Calculated properties

Hf3S4Se2 (P3m1); rSCAN; hole effective mass (harmonic mean over directions): 0.337 m_e
Zn2Hg3Te5 (I-4m2, #119); HSE06 hybrid DFT; formation energy per atom: -0.41 eV/atom
CuAu (Pm-3m, #221); MACE-MPA-0 (machine-learned potential); formation energy per atom: -0.04 eV/atom [lab value: CuAu (CuAu I, P4/mmm): formation enthalpy = -17.9 kJ/mol, or -0.0929 eV/atom (298 K)]
W2Ba3O9 (R-3m, #166); HSE06 hybrid DFT; volume: 14.2 A^3/atom [lab value: W2Ba3O9 (R-3c): volume = 14.80 Å³/atom (diffraction)]
WTi2Si6 (C222, #21); PBEsol+DMFT; largest local d moment surviving at long times in the paramagnet: 0.075 Bohr magnetons; largest instantaneous d-shell moment m_inst: 1.638 Bohr magnetons; quasiparticle mass enhancement factor m*/mb: 1.068
ZrSiC2 (P3m1); DSH; calculated smallest valence-to-conduction band gap at the same k-point: 1.440 eV
YAuCuSi2 (I-4m2); DFT-LDA; formation energy per atom: -0.68 eV/atom
W2SrBa2O9 (R-3m, #166); PET-OMat-S (machine-learned potential); volume: 14.5 A^3/atom